DFT results

r2SCAN run on LuMg2TaN4 in C2 finished: density = 8.60 g/cm³, energy above competing phases = 55 meV/atom, cohesive energy = 5.81 eV/atom
r2SCAN run on Li₃SbO₄ in P2/c finished: volume = 9.4 Å³ per atom [experiment: volume = 9.49 Å³/atom (293 K, diffraction)]